First-principles data

RPBE predicts that TaNbAl6 (space group P4/mmm) (+1% biaxial strain in the (001) plane, other dimensions held) has a DOS near E$_F$ (about ±0.2 eV) of 0.135 states/eV per atom.
HSE06@PBE predicts that ordered Mg$_{0.5}$Zn$_{0.5}$O (space group Cm, No. 8) (Cm chemical order, 44% hetero-pairs) has a computed band gap E$_g$ of 3.65 eV. When Mg0.5Zn0.5O (alloy) is measured, the band gap is 4.5 eV (film).
DFT-r2SCAN gives SnPbO2 (space group Cmc21) (+4.5% biaxial strain in the (001) plane) (remark: doubtful) a hole effective mass (harmonic mean over directions) of 1.961 m_0.
DFT-PBEsol gives Ta$_3$NbSe$_{16}$I$_2$ (space group F222, No. 22) (-1% [001] uniaxial strain) a cell volume per atom of 25.6 Å^3/atom.
PET-OMAD-S (machine-learned potential) predicts that TaNb3P4 (space group Pm) (+1% uniaxial strain along [001]) has a cell volume per atom of 16.5 Å^3/atom.
DFT-r2SCAN gives Zr2TiPtSi4 (space group Pm) (-1% biaxial strain in the (001) plane) a cell parameter a of 4.961 Å, a b of 3.699 Å, a lattice parameter c of 7.314 Å, a crystal density of 6.652 g/cm3, an average nearest-neighbor distance ⟨d$_{NN}$⟩ of 2.495 Å and a shortest Pt–neighbor distance in the first coordination shell of 2.401 Å.
DFT-PBE predicts that TlAlTi$_2$S$_6$ (space group Pmm2, No. 25) (remark: doubtful: it relaxed to a cell whose proportions differ from the given one's by over 8%) has a computed lowest direct bandgap of 1.433 eV.
PBE+U predicts that LiNiZrO4 (space group Pmc21) has a computed E$_{CBM}$ − E$_{VBM}$ over the mesh k-points only (may exceed the true E$_g$, taken as 0 if below 0.1 eV) of 0.28 eV.
PBE+D3(BJ) gives ordered InSe$_{0.75}$S$_{0.25}$ (space group P$\bar{3}$m1, No. 164) (P$\bar{3}$m1 chemical order, 0% hetero-pairs) a crystal density of 5.320 g/cm3, an average nearest-neighbor distance ⟨d$_{NN}$⟩ of 2.623 Å, a cell parameter a of 3.983 Å and a lattice parameter c of 33.09 Å.
DFT-r2SCAN predicts that Sc2InN3 (space group P-3m1) (+1% biaxial strain in the (10-10) plane) (remark: without LO-TO splitting) has a highest phonon wavenumber at q = 0 (without LO–TO splitting) of 639 cm^-1.
DFT-PBEsol predicts that Pb$_2$ZrTiO$_6$ (space group P4mm, No. 99) ((001) plane strained biaxially by -3%) has a cell parameter a of 3.869 Å, a lattice parameter c of 9.075 Å, a crystal density of 7.939 g/cm3, an average nearest-neighbor distance ⟨d$_{NN}$⟩ of 2.038 Å, a shortest Ti–neighbor distance in the first coordination shell of 1.751 Å and a longest Ti bond length in the first coordination shell of 1.751 Å.
PET-MAD-S 1.6 (machine-learned potential) predicts that Cs$_5$RbBr$_6$ (space group P2/m, No. 10) has a lowest zone-centre optic mode frequency (negative when imaginary) of 33.79 cm^-1.
DFT-PBE gives ScGaO3 (space group R3c) (+1% biaxial strain in the (0001) plane) a computed band gap E$_g$ of 3.43 eV.
SevenNet-0 (machine-learned potential) gives RbAgF$_3$ (space group Pm$\bar{3}$m, No. 221) a B$_0$ of 42 GPa.
DFT-PBE predicts that Mn2FeGe (space group Ama2) (-1.5% uniaxial strain along [001]) has a magnetic moment per atom of 1.23 μB/atom.
DFT-r2SCAN gives ordered AlP$_{0.25}$As$_{0.75}$ (space group Cm, No. 8) a hole effective mass (harmonic mean over directions) of 0.290 m_0.
DFT-PBEsol predicts that GeSi$_2$C$_3$ (space group P6$_3$mc, No. 186) has a Debye temperature Θ$_D$ from the average sound velocity of 952.7 K.
DFT-PBEsol predicts that BaAl$_2$HfO$_6$ (space group R32, No. 155) (pressure: 3 GPa) has a hole effective mass (harmonic mean over directions) of 1.055 m_0.
LAK predicts that Mo2As2O (space group R-3m) (+3% uniaxial strain along [0001], other dimensions held) has a computed band gap E$_g$ of 0.00 eV.
PBE+D3(BJ) predicts that Au2BrI (space group Amm2) (on the lattice of Au2ClI) (remark: without LO-TO splitting) has a highest phonon wavenumber at q = 0 (without LO–TO splitting) of 201 cm^-1.
DFT-PBE predicts that InScAl$_2$O$_6$ (space group P2$_1$/c, No. 14) ((001) plane strained biaxially by -1%) has a lowest zone-centre optic mode frequency (negative when imaginary) of -97.25 cm^-1.
DFT-r2SCAN gives WCS (space group C2/m, No. 12) a DOS near E$_F$ (about ±0.2 eV) of 0.380 states/eV per atom.
PET-OMat-S (machine-learned potential) gives Cd4SSeTe2 (space group Pm) (-3% biaxial strain in the (001) plane) a cell volume per atom of 31.1 Å^3/atom.
HSE06@PBE gives Ge$_2$N$_2$O (space group Cmc2$_1$, No. 36) ((001) plane strained biaxially by -1.6%) a computed lowest direct bandgap of 4.645 eV.
revPBE gives SbIn (space group C2/m, No. 12) (remark: without LO-TO splitting) a highest phonon wavenumber at q = 0 (without LO–TO splitting) of 80 cm^-1. In the lab, SbIn (F-43m) shows a highest zone-centre phonon of 179.5 cm⁻¹ (300 K, THz-TDS and far-FTIR reflectivity).
DFT-PBEsol predicts that MgGePb$_2$N$_4$ (space group Aem2, No. 39) has a cell volume per atom of 15.2 Å^3/atom.
DFT (LDA) gives Na$_4$ReN$_2$S (space group P4/mmm, No. 123) (remark: doubtful: it includes the strain energy of another functional's geometry) an E$_f$ of -0.68 eV/atom.
DFT-r2SCAN gives Al4P2AsSb (space group Pmm2) a computed lowest direct bandgap of 1.016 eV.
TPSS predicts that full-Heusler VFe$_2$Al has a computed band gap E$_g$ of 0.00 eV.
DFT-PBE gives Ag$_3$Ti$_5$ (space group Amm2, No. 38) (remark: doubtful: it includes the strain energy of another functional's geometry) an E$_f$ of 0.04 eV/atom.
PBE+D3(BJ) gives PbZnSSe (space group P3m1, No. 156) a cell volume per atom of 25.2 Å^3/atom.
PET-OMat-S (machine-learned potential) gives MoTiN$_2$ (space group R$\bar{3}$m, No. 166) a modulus of rigidity (Hill average) of 95.06 GPa, a Young's modulus (Voigt–Reuss–Hill average) of 259.0 GPa, a C11 of 434.9 GPa, a C12 of 236.9 GPa, a C13 of 276.0 GPa and a C33 of 374.6 GPa.